SnGeIn4Te8 (space group P2/m) / r²SCAN+rVV10 / theoretical band gap 0.00 eV
Ir4Bi3AsS4 (space group No. 146) / mBJ / hole mass (harmonic mean over directions) 0.472 m_e
rock-salt GaTe (space group Fm-3m), (001) surface, 14.5 Å film / r2SCAN meta-GGA (remark: doubtful) / surface energy 0.26 J/m2
Pd9Au2Ag (space group P4/mmm) / BLYP / density of states within about 0.4 eV of the Fermi level 1.232 states/eV per atom
Li8Pb3 (space group No. 12) / r2SCAN meta-GGA / density of states within about 0.4 eV of the Fermi level 0.223 states/eV per atom
Ca2BiF (space group P21/c), (100) surface, 8.8 Å film / HSE06 hybrid DFT / theoretical band gap 1.23 eV
KCuTe, (11-20) film, about 11 Å thick (on the ordered crystal's own axes), with Rb for the outermost K / HSE06 hybrid DFT / theoretical band gap 2.15 eV
SrY2S3 (space group No. 164) / r2SCAN meta-GGA / volume 22.9 Å³/atom
BaPdZn2(1 1 0) surface (space group No. 63), thickness t = 11.8 Å / r²SCAN+SOC (remark: doubtful: it includes the strain energy of another functional's geometry) / surface energy 0.82 J/m2
CoPtSi (space group F-43m), (110) surface, 9.6 Å film / DFT (PBEsol) / mean distance to the nearest neighbour 2.336 Å / distance between the film's outermost nuclei 7.761 Å / shortest distance between two atoms 2.293 Å
Zr2AlFe7Au2 (space group Pm), far pair / HISS (remark: doubtful: it includes the strain energy of another functional's geometry) / interaction energy of the pair (negative for attraction) 0.572 eV
InSb5Se4Te5 (space group No. 8), atomically thin sheet, 1-layer slab / r²SCAN+D3(BJ) / cleavage energy 0.30 J/m2
SnGe4Si7 (space group No. 8) / r2SCAN meta-GGA / theoretical widest gap near the Fermi level 0.421 eV / theoretical gap between filled and empty levels 0.421 eV
Rb5CoTeO2 (space group No. 123), calcium atom occupying a rubidium lattice site (10-fold site), sublattice concentration 1/20 / r²SCAN+rVV10 / substitution energy 0.17 eV
In10N2As5PSb2 (space group No. 6) / r2SCAN meta-GGA / density of states within about 0.4 eV of the Fermi level 0.083 states/eV per atom
FeB (space group Cmcm) / r2SCAN meta-GGA / theoretical band gap 0.00 eV; vs lab value: FeB (Pnma): band gap 0 eV (a metal, no gap)
chalcopyrite ZnGeP2, platinum atom occupying a germanium lattice site, sublattice concentration 1/8 / HSE06 hybrid DFT / theoretical widest gap near the Fermi level 0.861 eV / theoretical gap between filled and empty levels 0.000 eV; vs lab value: undoped ZnGeP2 (I-42d): band gap 2.0 eV (single crystal, absorption edge and electroreflectance)
FeCo3Rh4As8 (space group No. 8) / PET-OMat-S (machine-learned potential) / volume 14.8 Å³/atom
Mn2ZrWO8 (space group Cmmm) / DFT (PBEsol) (remark: not the ground state) / formation energy -2.24 eV/atom
CsInBr2(0 0 1) surface (space group No. 15), thickness t = 16.7 Å / sX-LDA / electron affinity 2.30 eV
Sr3Mg2Cu2As4 (space group No. 164) / DFT (PBEsol) / formation energy -0.87 eV/atom
Pu2TaRh9 (space group No. 164) / r2SCAN meta-GGA / lattice constant a 5.561 Å / lattice constant c 6.824 Å / density 14.50 g/cm³ / mean distance to the nearest neighbour 2.757 Å / shortest distance between two atoms 2.752 Å
Cu5Zn2Al(1 0 0) surface (space group No. 139), thickness t = 5.6 Å / DFT (PBEsol) / work function 4.58 eV
LuAlSi (space group No. 63), neutral silicon vacancy defect, cell size N_atoms = 36 / HISS / density of states within about 0.4 eV of the Fermi level 0.238 states/eV per atom